Calculated properties

tetragonal InAl₄N₂As₃ (I-4m2) was studied in TASK, where its density of states within about 0.2 eV of the Fermi level equals 0.072 states/eV per atom.

In the lab, InS (Pnnm) shows a volume of 23.29 Å³/atom (diffraction). orthorhombic InS was studied in DFT (r2SCAN) (remark: doubtful: it relaxed to a cell whose proportions differ from the given one's by over 8%), where its volume equals 24.8 Å³/atom.